DFT results

Crystal, Space group, Theory, Theoretical bandgap [eV], measured
InGaS3, "R3m, #160", HSE06 hybrid DFT, 2.02, InGaS3 (P61): band gap = 2.73 eV (imaging spectroscopic ellipsometry)
CaHf7As8, Fm-3m, r2SCAN meta-GGA, 0.00, -
CaBr2O4, "C2/m, #12", HSE06 hybrid DFT, 2.82, -
In4N2S3, C2/m, HSE06 hybrid DFT, 1.31, -
Cs2MgHgBr6, "Fm-3m, #225", HSE06 hybrid DFT, 1.79, -
RhO(OH), "Pmn2_1, #31", HSE06 hybrid DFT, 2.77, -
MgIn2SnP4, "Pmn2_1, #31", HSE06 hybrid DFT, 1.87, -
L-SbOF, "Pnma, #62", HSE06 hybrid DFT, 4.22, -
Tl2SrHfS4, C2/c, DD-r2SCANH with spin-orbit coupling, 2.22, -
Rb2ZrBr6, Fm-3m, HSE06 hybrid DFT, 3.76, -
GdF3, "Fm-3m, #225", r2SCAN meta-GGA, 4.70, GdF3 (Pnma): band gap = 11.0 eV (film)
Na2PdCl5, C2/m, r2SCAN+rVV10, 0.00, -
InSb2Se4Br, "P3m1, #156", HSE06 hybrid DFT, 0.82, InSb2Se4Br (C2/m): band gap = 1.35 eV (UV-vis diffuse reflectance)
CaZrF6, "R-3, #148", HSE06 hybrid DFT, 9.46, -
Zr4TcOs3, "Im-3m, #229", r2SCAN meta-GGA, 0.00, -
AlN, P63/mmc, HSE06 hybrid DFT, 6.12, AlN (P63mc): band gap = 6.28 eV